With r2SCAN meta-GGA, we obtain for Hf6CuAg5 (Cmm2, no. 35) (remark: without LO-TO splitting) a highest optical phonon frequency at Γ of 169 cm⁻¹.
With optB88-vdW, we obtain for 3R-niobium disulphide (+4.5% shear, axes [11-20] and [0001]) (remark: without LO-TO splitting) a highest optical phonon frequency at Γ of 377 cm⁻¹. As measured, unstrained NbS2 (3-layer polytype, R3m) has a highest zone-centre phonon of 450 cm⁻¹ (Raman spectroscopy).
Calculations on Mo2Ta2C3 (C2/m, no. 12) with GGA-PBEsol (remark: without LO-TO splitting) yield a highest optical phonon frequency at Γ of 717 cm⁻¹.
With r2SCAN meta-GGA, we obtain for CuNbO3 (C2/m, no. 12) (+2% biaxial strain parallel to (001), zero out-of-plane strain) (remark: without LO-TO splitting) a highest optical phonon frequency at Γ of 884 cm⁻¹.
With GGA-PBEsol, we obtain for ScAlN2 (P4mm) (remark: without LO-TO splitting) a highest optical phonon frequency at Γ of 818 cm⁻¹.
Calculations on HfPbSi2O8 (I-4m2, no. 119) with PET-OMat-S (machine-learned potential) (remark: without LO-TO splitting) yield a highest optical phonon frequency at Γ of 956 cm⁻¹.
With PET-MAD-S 1.6 (machine-learned potential), we obtain for Cd6S5Se (P3m1) (remark: without LO-TO splitting) a highest optical phonon frequency at Γ of 299 cm⁻¹.
Calculations on Na3HF2 (P-3m1, no. 164) with SOGGA11 (remark: without LO-TO splitting) yield a highest optical phonon frequency at Γ of 823 cm⁻¹.
Calculations on CaLaPdAu (Amm2, no. 38) with MACE-MPA-0 (machine-learned potential) (remark: without LO-TO splitting) yield a highest optical phonon frequency at Γ of 154 cm⁻¹.
Calculations on GeSi3 (I-42d, no. 122) (+3% [100] uniaxial strain, lateral dimensions fixed) with Tersoff (force field) (remark: without LO-TO splitting) yield a highest optical phonon frequency at Γ of 505 cm⁻¹. Experiment gives Si0.75Ge0.25 (diamond-type random alloy, Fd-3m) a highest zone-centre phonon of 502 cm⁻¹ (film, 300 K, Raman scattering).
With GGA-PBEsol, we obtain for RbAg2AuS2 (C2/m, no. 12) (under biaxial strain of +0.8% in the (010) plane) (remark: without LO-TO splitting) a highest optical phonon frequency at Γ of 354 cm⁻¹.
With SOGGA, we obtain for Pb2SeTe (P4/nmm) (+2.4% biaxial strain in the (001) plane) (remark: without LO-TO splitting) a highest optical phonon frequency at Γ of 126 cm⁻¹.
With GGA-PBEsol, we obtain for PdAu2Sn4 (R-3m, no. 166) (remark: without LO-TO splitting) a highest optical phonon frequency at Γ of 181 cm⁻¹.
Calculations on Ta4CuNiAl4 (Amm2, no. 38) with PET-OMat-S (machine-learned potential) (remark: without LO-TO splitting) yield a highest optical phonon frequency at Γ of 341 cm⁻¹.
Calculations on YRu2Ga2C (P4/mmm) with r2SCAN meta-GGA (remark: doubtful; without LO-TO splitting) yield a highest optical phonon frequency at Γ of 490 cm⁻¹.
Calculations on Cd2YPO6 (R-3, no. 148) with r2SCAN meta-GGA (remark: without LO-TO splitting) yield a highest optical phonon frequency at Γ of 802 cm⁻¹.